Calculated properties

Formula  Symmetry  System  Method  Remark  Result  expt.
Al4Ni3Pt  Pm  under uniaxial strain of +3% in the [010] direction, other dimensions fixed  GGA-PBEsol  -  density of states within about 0.2 eV of the Fermi level 0.366 states/eV per atom; energy relative to the unstrained cell 9.552 meV/atom; uniaxial stress, positive in tension 7.930 GPa  -
HfZrTi2Se8  C222  -  TPSS  -  calculated band gap 0.0 eV  -
Al3CuIr  P3m1  (10-10)-plane biaxial strain: -1.2%  GGA-PBE  -  lattice constant c 5.017 Å; density 7.253 g/cm³; mean distance to the nearest neighbour 2.474 Å; shortest distance from Cu to its first shell of neighbours 2.465 Å; longest distance from Cu to its first shell of neighbours 2.877 Å; strain normal to the (10-10) plane 0.853 %  -
Ga4TeSeS2  P3m1  -  PET-OMat-S+D3(BJ) (machine-learned potential)  without LO-TO splitting  highest zone-center phonon frequency 322 cm⁻¹  -
Nb2Ta3TiC3  Cm  (001)-plane biaxial strain: -1%  PET-OMat-S (machine-learned potential)  -  volume 14 Å³ per atom  -
InGaAl2S6  R3  -  HSE06@PBE  -  calculated band gap 2.6 eV  -
YPdBi  F-43m  on the lattice of YNiBi  GGA-PBEsol  -  calculated band gap 0.2 eV  unstrained YPdBi (F-43m): band gap = 0.1 eV (4.6 K, scanning tunnelling spectroscopy)
WPtSe4  P2/m  at 1 GPa  optB88-vdW  -  density of states within about 0.2 eV of the Fermi level 0.547 states/eV per atom  -
cubic Ag2O  Pn-3m  -  GGA-PBE  -  lattice constant a 4.814 Å; density 6.896 g/cm³; mean distance to the nearest neighbour 2.085 Å  a = 4.726 Å (cubic C3), density = 7.14 g/cm³ (298 K)
Sn2AlAgK4  C2/m  -  PET-OMAD-S (machine-learned potential)  without LO-TO splitting  highest zone-center phonon frequency 364 cm⁻¹  -
ilmenite-type NiMnO3  -  -  r²SCAN  -  calculated band gap 1.5 eV  NiMnO3 (rhombohedral, R-3): band gap = 2.2 eV (nanostructure, UV-visible absorption)
NiHo2S4  Pnma  -  GGA-PBE  -  lattice constant a 11.33 Å; lattice constant b 3.696 Å; lattice constant c 13.53 Å  -
Y2ScGaN4  R-3m  -4.5% uniaxial strain along [1-100]  r²SCAN  -  lattice constant a 3.222 Å; lattice constant c 31.99 Å; density 5.840 g/cm³; mean distance to the nearest neighbour 2.162 Å; shortest distance from Y to its first shell of neighbours 2.299 Å; longest distance from Y to its first shell of neighbours 2.406 Å  -
Mn2PtNi  Pmmm  +1.5% biaxial strain in the (001) plane  LDA  doubtful  longest distance from Pt to its first shell of neighbours 2.659 Å; strain normal to the (001) plane -0.814 %  -
Bi2TiAlO6  Amm2  -1% uniaxial strain along [010]  GGA-PBEsol  -  lattice constant a 7.750 Å; lattice constant b 5.424 Å; lattice constant c 5.606 Å; density 8.298 g/cm³; mean distance to the nearest neighbour 1.959 Å; shortest distance from O to its first shell of neighbours 1.872 Å  -
In2GaAlO6  Cm  -  GGA-PBE  -  lattice constant a 12.62 Å; lattice constant b 3.238 Å; lattice constant c 6.029 Å; density 5.749 g/cm³; mean distance to the nearest neighbour 1.932 Å; β of the conventional cell 98.15 °  -